compound  symmetry  case  experimental value  theory  remark  result
2H-MoTe2  P63/mmc  -  MoTe2 (P21/m): formation enthalpy = -84 kJ/mol, or -0.2902 eV/atom (powder, 298.15 K, quoted from O'Hare and Hope)  MACE-MPA-0 (machine-learned potential)  doubtful: it includes the strain energy of another functional's geometry  ΔEf -0.30 eV/atom
Al5InP4As2  Cm  -  -  LAK  doubtful  effective mass of electrons 0.35 mₑ
α-TiCl3  -  ultrathin sheet, 1L  -  DFT (r2SCAN)  -  IP 5.67 eV
Ga8Te3Se4S  P3m1  -  -  PBE+D3(BJ)  -  theoretical largest eigenvalue gap in the neighborhood of the Fermi level 0.336 eV; theoretical energy separation between the highest filled and lowest empty states 0.336 eV